First-principles data

## MoTiHf2O8 (P2/m)
PBE results
density: 7.284 g/cm³
mean distance to the nearest neighbour: 2.026 Å
lattice constant a: 4.756 Å
lattice constant b: 3.169 Å
lattice constant c: 9.511 Å
β of the conventional cell: 90.41 °

## Sr4P3 (I-43d)
PBE results
density: 3.671 g/cm³
mean distance to the nearest neighbour: 3.067 Å
lattice constant a: 9.292 Å
mean distance from the P site to its 8 nearest neighbours: 3.222 Å

## Au6GaAlH12 (R-3m)
PBEsol results
density: 8.113 g/cm³
mean distance to the nearest neighbour: 1.839 Å
lattice constant a: 6.715 Å
lattice constant c: 20.29 Å
mean distance from the H site to its first shell of neighbours: 1.670 Å

## Nb3TaSe8 (P2/m)
PBEsol results
density: 7.107 g/cm³
mean distance to the nearest neighbour: 2.547 Å
lattice constant a: 5.749 Å
lattice constant b: 3.398 Å
lattice constant c: 13.05 Å
β of the conventional cell: 90.02 °

## W2N (P-31m)
PBEsol results
density: 17.43 g/cm³
mean distance to the nearest neighbour: 2.064 Å
lattice constant a: 5.129 Å
lattice constant c: 4.789 Å
mean distance from the W site to its 3 nearest neighbours: 2.088 Å
measured: W2N (Fm-3m): density = 17.893 g/cm³ (X-ray density)

## matlockite-type BaFI (P4/nmm)
PBEsol results
density: 5.652 g/cm³
mean distance to the nearest neighbour: 2.957 Å
lattice constant a: 4.596 Å
lattice constant c: 7.879 Å
mean distance from the I site to its 9 nearest neighbours: 3.593 Å
measured: a = 4.66, c = 7.95 Å (E0_1 type); BaFI (P4/nmm): density = 5.45 g/cm³ (Eu-doped)

## ZrHf3Se8 (C2/m)
LDA results
density: 7.349 g/cm³
mean distance to the nearest neighbour: 2.600 Å
lattice constant a: 13.14 Å
lattice constant b: 7.413 Å
lattice constant c: 5.838 Å
β of the conventional cell: 90.01 °

## Ba2TiTaO6 (P4/mmm)
PBE results
density: 7.274 g/cm³
mean distance to the nearest neighbour: 2.190 Å
lattice constant a: 4.085 Å
lattice constant c: 8.201 Å
mean distance from the Ti site to its 6 nearest neighbours: 2.056 Å

## CsSrBrCl2 (P4/mmm)
PBE results
density: 3.123 g/cm³
mean distance to the nearest neighbour: 3.125 Å
lattice constant a: 5.706 Å
lattice constant c: 6.064 Å
mean distance from the Sr site to its 6 nearest neighbours: 2.913 Å

## MoWO6 (Fm-3m), +2% biaxial strain in the (001) plane
PBEsol results
density: 5.510 g/cm³
mean distance to the nearest neighbour: 1.887 Å
shortest distance from O to its first shell of neighbours: 1.845 Å
longest distance from O to its first shell of neighbours: 1.956 Å
strain normal to the (001) plane: -0.252 %

## cubic perovskite CaSnO3 (Pm-3m)
r2SCAN results
density: 5.272 g/cm³
mean distance to the nearest neighbour: 2.178 Å
lattice constant a: 4.023 Å
mean distance from the Sn site to its 6 nearest neighbours: 2.012 Å
measured: a = 3.8 Å (diffraction); CaSnO3 (perovskite type, Pnma): density = 5.572 g/cm³ (X-ray cell volume)

## C3Si (R3m)
PBE results
density: 3.250 g/cm³
mean distance to the nearest neighbour: 1.649 Å
lattice constant a: 2.839 Å
lattice constant c: 14.08 Å
mean distance from the C site to its 4 nearest neighbours: 1.724 Å

## PbSn (Pm-3m)
r2SCAN results
density: 9.309 g/cm³
mean distance to the nearest neighbour: 3.355 Å
lattice constant a: 3.874 Å
shortest distance from Pb to another atom: 3.355 Å

## VW3S4Se4 (P-6m2)
PBE+D3(BJ) results
density: 7.911 g/cm³
mean distance to the nearest neighbour: 2.457 Å
lattice constant a: 3.216 Å
lattice constant c: 24.52 Å
mean distance from the V site to its 6 nearest neighbours: 2.360 Å

## GeSSe (P3m1)
PBE+D3(BJ) results
density: 4.894 g/cm³
mean distance to the nearest neighbour: 2.480 Å
lattice constant a: 3.505 Å
lattice constant c: 5.859 Å
mean distance from the Ge site to its 6 nearest neighbours: 2.495 Å
measured: GeSSe (β): density = 3.6 g/cm³ (after shock compression)

## Y2GaBN4 (P3m1)
PBEsol results
density: 4.844 g/cm³
mean distance to the nearest neighbour: 1.880 Å
lattice constant a: 3.440 Å
lattice constant c: 10.52 Å
mean distance from the Y site to its 4 nearest neighbours: 2.177 Å

## InGaB2As4 (P4/mmm)
r2SCAN results
density: 6.021 g/cm³
mean distance to the nearest neighbour: 2.490 Å
lattice constant a: 3.679 Å
lattice constant c: 10.31 Å
mean distance from the B site to its 6 nearest neighbours: 2.593 Å

## Au9InSnSb (P4mm)
PBE results
density: 15.08 g/cm³
mean distance to the nearest neighbour: 2.984 Å
lattice constant a: 4.219 Å
lattice constant c: 13.16 Å
mean distance from the Au site to its 12 nearest neighbours: 3.024 Å

## AgInGa2 (C2/m)
PBE results
density: 7.315 g/cm³
mean distance to the nearest neighbour: 2.962 Å
lattice constant a: 11.07 Å
lattice constant b: 2.998 Å
lattice constant c: 5.114 Å
β of the conventional cell: 104.5 °

## Ti2CoMgO6 (R3)
PBE results
density: 4.365 g/cm³
mean distance to the nearest neighbour: 1.916 Å
lattice constant a: 5.089 Å
lattice constant c: 13.99 Å
mean distance from the Co site to its 6 nearest neighbours: 2.110 Å

## NiSrOTe (Cmcm)
PBEsol results
density: 5.826 g/cm³
mean distance to the nearest neighbour: 2.222 Å
lattice constant a: 4.449 Å
lattice constant b: 19.23 Å
lattice constant c: 3.863 Å
mean distance from the Ni site to its first shell of neighbours: 1.907 Å

## 2H-GaP
PBE results
density: 4.007 g/cm³
mean distance to the nearest neighbour: 2.381 Å
lattice constant a: 3.881 Å
lattice constant c: 6.396 Å
mean distance from the P site to its 4 nearest neighbours: 2.384 Å
measured: GaP (P63mc): a = 3.839, c = 6.34 Å (nanostructure, powder X-ray diffraction); GaP (cubic -43m, F-43m): density = 4130 kg/m³, or 4.13 g/cm³

## GeScSbS4 (R3m)
rev-vdW-DF2 results
density: 3.925 g/cm³
mean distance to the nearest neighbour: 2.570 Å
lattice constant a: 3.752 Å
lattice constant c: 38.27 Å
mean distance from the Sc site to its 6 nearest neighbours: 2.599 Å

## Al4SbAs3 (P-43m), -0.75% biaxial strain in the (001) plane
PBEsol results
density: 3.889 g/cm³
mean distance to the nearest neighbour: 2.493 Å
shortest distance from As to its first shell of neighbours: 2.477 Å
longest distance from As to its first shell of neighbours: 2.478 Å
strain normal to the (001) plane: 0.751 %

## Al (R-3c)
PBEsol results
density: 2.680 g/cm³
mean distance to the nearest neighbour: 2.802 Å
lattice constant a: 9.121 Å
lattice constant c: 5.568 Å
mean distance from the Al site to its 4 nearest neighbours: 2.805 Å
measured: Al (cubic, Fm-3m): density = 2.7 g/cm³ (293 K)

## WSe3 (P4/mbm)
LDA results
density: 5.418 g/cm³
mean distance to the nearest neighbour: 2.292 Å
lattice constant a: 11.43 Å
lattice constant c: 3.951 Å
mean distance from the Se site to its first shell of neighbours: 2.782 Å

## löllingite-type RuAs2
PBE results
density: 8.086 g/cm³
mean distance to the nearest neighbour: 2.465 Å
lattice constant a: 5.486 Å
lattice constant b: 6.241 Å
lattice constant c: 3.010 Å
mean distance from the Ru site to its 6 nearest neighbours: 2.486 Å
measured: density = 8.364 g/cm³ (loellingite, 298 K), a = 5.428, b = 6.183, c = 2.969 Å (diffraction, on the paper's own axes)

## rock-salt SiC
PBE results
density: 3.984 g/cm³
mean distance to the nearest neighbour: 2.029 Å
lattice constant a: 4.059 Å
shortest distance from Si to another atom: 2.029 Å
measured: SiC (hexagonal, P63mc): density = 3.2 g/cm³ (300 K)

## rock-salt TiS
PBE results
density: 4.331 g/cm³
mean distance to the nearest neighbour: 2.484 Å
lattice constant a: 4.967 Å
shortest distance from Ti to another atom: 2.484 Å
measured: TiS (P63/mmc): density = 4.46 g/cm³

## HgRu3C (Pm-3m), -3% uniaxial strain along [110]
PBE results
density: 12.55 g/cm³
mean distance to the nearest neighbour: 2.197 Å
shortest distance from C to its first shell of neighbours: 2.037 Å
longest distance from C to its first shell of neighbours: 2.059 Å
mean transverse strain: 1.004 %

## PdPt3Ge2Si2 (Pm)
PBE results
density: 11.54 g/cm³
mean distance to the nearest neighbour: 2.478 Å
lattice constant a: 5.811 Å
lattice constant b: 3.632 Å
lattice constant c: 6.091 Å
β of the conventional cell: 90.04 °

## GaAl3Sr (Cmmm)
PBE results
density: 3.604 g/cm³
mean distance to the nearest neighbour: 2.781 Å
lattice constant a: 6.260 Å
lattice constant b: 11.18 Å
lattice constant c: 6.274 Å